DFT results

Task: estimate the DFT (r2SCAN) result for BaGa2Al4 in Cmmm.
Answer: lattice constant a 4.489 Å, lattice constant b 14.84 Å, lattice constant c 4.442 Å, density 4.320 g/cm³, mean distance to the nearest neighbour 2.759 Å and shortest distance between two atoms 2.636 Å

Task: estimate the DFT (r2SCAN) result for Ca₃Pt₂Rh₂Ge₄ in Immm, #71.
Answer: lattice constant a 4.163 Å, lattice constant b 4.203 Å and lattice constant c 24.79 Å

Task: estimate the DFT (r2SCAN) result for AuCoS2 in R-3m.
Answer: lattice constant a 3.356 Å and lattice constant c 20.69 Å

Task: estimate the DFT (r2SCAN) result for kotulskite (PdTe).
Answer: lattice constant a 4.184 Å, lattice constant c 5.736 Å, density 8.938 g/cm³, mean distance to the nearest neighbour 2.809 Å and shortest distance between two atoms 2.809 Å
When it is measured, a = 4.152, c = 5.672 Å (diffraction) and the density is 9.18 g/cm³ (kotulskite, nickeline type).

Task: estimate the DFT (r2SCAN) result for Pd₃Au₃In₂ in Pmmm, #47.
Answer: lattice constant a 4.102 Å, lattice constant b 4.146 Å, lattice constant c 8.034 Å, density 13.85 g/cm³, mean distance to the nearest neighbour 2.849 Å and mean distance from Pd to its 12 nearest neighbours 2.883 Å

Q: What does DFT (r2SCAN) give for Ga₅Al₂As₆Sb in R3m, #160?
A: The lattice constant a is 4.059 Å and the lattice constant c is 69.69 Å.

Task: estimate the DFT (r2SCAN) result for the Be_Fe defect in hcp Fe (substituted fraction x = 1/36).
Answer: lattice constant a 2.520 Å, lattice constant c 4.367 Å, mean distance from the doped site to its 12 nearest neighbours 2.525 Å and change in volume per atom 21.76 %

Task: estimate the DFT (r2SCAN) result for the Hg_Zn defect (site 1 of 3) in Mg₂Zn₅O₇ in Imm2, #44 (substituted fraction x = 1/10).
Answer: lattice constant a 3.247 Å, lattice constant b 22.80 Å, lattice constant c 4.591 Å, mean distance from the doped site to its 4 nearest neighbours 2.237 Å and change in volume per atom 2.847 %

Task: estimate the DFT (r2SCAN) result for the Zr_Cu defect in delafossite CuGaO₂ (with 7.69% zirconium).
Answer: lattice constant a 2.971 Å, lattice constant c 17.38 Å, mean distance from the doped site to its 2 nearest neighbours 2.051 Å and change in volume per atom 1.694 %

Q: What does DFT (r2SCAN) give for the Ra_Cs defect in Cs₂NaFeBr₆ in I4/mmm, #139 (substituted fraction x = 1/6) (remark: not the ground state)?
A: The lattice constant a is 7.723 Å, the lattice constant c is 10.88 Å, the mean distance from the doped site to its 12 nearest neighbours is 3.751 Å and the change in volume per atom is -1.180 %.

Task: estimate the DFT (r2SCAN) result for the Ag_Pb defect (8-fold site) in PbZrO₃ in Pbam, #55 (substituted fraction x = 1/8).
Answer: lattice constant a 5.851 Å, lattice constant b 11.69 Å, lattice constant c 8.235 Å, mean distance from the doped site to its 8 nearest neighbours 2.846 Å and change in volume per atom -2.108 %

Task: estimate the hybrid DFT (HSE06) result for the Au_Zr defect in baddeleyite (ZrO₂) (substituted fraction x = 1/8).
Answer: lattice constant a 5.138 Å, lattice constant b 5.185 Å, lattice constant c 5.341 Å, mean distance from the doped site to its 7 nearest neighbours 2.216 Å and change in volume per atom 0.343 %

Q: What does DFT (r2SCAN) give for Ta2Pt9Ag in P4/mmm?
A: The lattice constant a is 3.983 Å and the lattice constant c is 11.83 Å.

Q: What does DFT (r2SCAN) give for the Al_In defect in La₂Pt₂In in P4/mbm, #127 (substituted fraction x = 1/6)?
A: The lattice constant a is 7.907 Å, the lattice constant c is 3.939 Å, the mean distance from the doped site to its 4 nearest neighbours is 2.973 Å and the change in volume per atom is -0.567 %.

Q: What does DFT (r2SCAN) give for Mo substituting for W in Ba2WO5 in Pnma (1 in 4)?
A: The lattice constant a is 7.421 Å, the lattice constant b is 5.743 Å, the lattice constant c is 11.51 Å, the mean distance from the doped site to its 6 nearest neighbours is 1.949 Å and the change in volume per atom is -0.091 %.

Task: estimate the rVV10 result for CdHgTe₂ in P2₁/c, #14.
Answer: lattice constant a 6.314 Å, lattice constant b 6.535 Å and lattice constant c 14.67 Å

Task: estimate the DFT (r2SCAN) result for Sn substituting for In (site 1 of 2) in YScIn2N4 in P4mm (1 in 8).
Answer: lattice constant a 3.343 Å, lattice constant c 9.234 Å, mean distance from the doped site to its 6 nearest neighbours 2.306 Å and change in volume per atom 0.080 %

Task: estimate the DFT (r2SCAN) result for Cd substituting for In in Sc4InAlN6 in P3m1 (1 in 4).
Answer: lattice constant a 3.164 Å, lattice constant c 15.36 Å, mean distance from the doped site to its 6 nearest neighbours 2.358 Å and change in volume per atom 0.264 %

Task: estimate the DFT (r2SCAN) result for In₂Ga₃Al₂N₇ in Cm, #8.
Answer: lattice constant a 10.81 Å, lattice constant b 3.244 Å and lattice constant c 9.757 Å

Task: estimate the DFT (r2SCAN) result for the Sb_Cd defect (site 1 of 2) in Cd₂Zn₅Te₇ in R3m, #160 (substituted fraction x = 1/6).
Answer: lattice constant a 4.390 Å, lattice constant c 76.90 Å, mean distance from the doped site to its 4 nearest neighbours 3.055 Å and change in volume per atom 0.524 %

Task: estimate the DFT-PBEsol result for Rh substituting for Fe in FeB in Cmcm (1 in 12).
Answer: lattice constant a 2.851 Å, lattice constant b 7.404 Å, lattice constant c 2.996 Å, mean distance from the doped site to its 7 nearest neighbours 2.179 Å and change in volume per atom 2.342 %

Task: estimate the DFT (r2SCAN) result for Mg4In5Ga in P-1.
Answer: lattice constant a 5.386 Å, lattice constant b 6.377 Å, lattice constant c 7.134 Å, density 5.448 g/cm³, mean distance to the nearest neighbour 3.092 Å and shortest distance between two atoms 3.074 Å

Q: What does DFT (r2SCAN) give for Zn3Ga2Si3N8 in Cmm2?
A: The lattice constant a is 6.189 Å, the lattice constant b is 6.210 Å and the lattice constant c is 8.925 Å.

Task: estimate the DFT (r2SCAN) result for the Ga_Sn defect in PdAu₂Sn₃ in R3̄c, #167 (with 8.33% gallium).
Answer: lattice constant a 7.293 Å, lattice constant c 16.85 Å, mean distance from the doped site to its 6 nearest neighbours 2.710 Å and change in volume per atom -1.419 %

Task: estimate the DFT (r2SCAN) result for Zn₂SiO₄ phase II.
Answer: lattice constant a 7.013 Å and lattice constant c 6.442 Å
In experiments on it, a = 7.007, c = 6.464 Å (diffraction structure refinement).

Q: What does DFT (r2SCAN) give for Rh4GaAl3 in P4/mmm?
A: The lattice constant a is 4.222 Å, the lattice constant c is 5.961 Å, the density is 8.788 g/cm³, the mean distance to the nearest neighbour is 2.583 Å and the mean distance from Ga to its 8 nearest neighbours is 2.587 Å.

Task: estimate the DFT (r2SCAN) result for In substituting for Sn (site 2 of 2) in MgHgSn2P4 in I-4 (1 in 8).
Answer: lattice constant a 5.885 Å, lattice constant c 11.65 Å, mean distance from the doped site to its 4 nearest neighbours 2.546 Å and change in volume per atom 0.009 %

Q: What does DFT (r2SCAN) give for Zr₂C in P3̄m1, #164?
A: The lattice constant a is 3.331 Å, the lattice constant c is 5.451 Å, the density is 6.165 g/cm³, the mean distance to the nearest neighbour is 2.303 Å and the mean distance from Zr to its 3 nearest neighbours is 2.303 Å.

Q: What does DFT (r2SCAN) give for the Sb_As defect (8-fold site) in Ta₂As₃P in C2/m, #12 (substituted fraction x = 1/18)?
A: The lattice constant a is 9.316 Å, the lattice constant b is 3.413 Å, the lattice constant c is 13.42 Å, the mean distance from the doped site to its 8 nearest neighbours is 2.893 Å and the change in volume per atom is 1.013 %.

Task: estimate the DFT (r2SCAN) result for LaPd₄Zn₇Ga in Cm, #8 (close dopant pair).
Answer: lattice constant a 10.33 Å, lattice constant b 8.826 Å, lattice constant c 10.35 Å and shortest distance between the two Ga atoms 2.556 Å

Task: estimate the DFT (r2SCAN) result for the Al_Pt defect in L12 PtNi₃ (substituted fraction x = 1/8).
Answer: lattice constant a 3.615 Å, mean distance from the doped site to its 12 nearest neighbours 2.532 Å and change in volume per atom -0.656 %

Q: What does DFT (r2SCAN) give for the Ni_Rh defect in Sr₃InRhO₆ in R3̄c, #167 (substituted fraction x = 1/4)?
A: The lattice constant a is 9.634 Å, the lattice constant c is 11.35 Å, the mean distance from the doped site to its 6 nearest neighbours is 2.013 Å and the change in volume per atom is -0.657 %.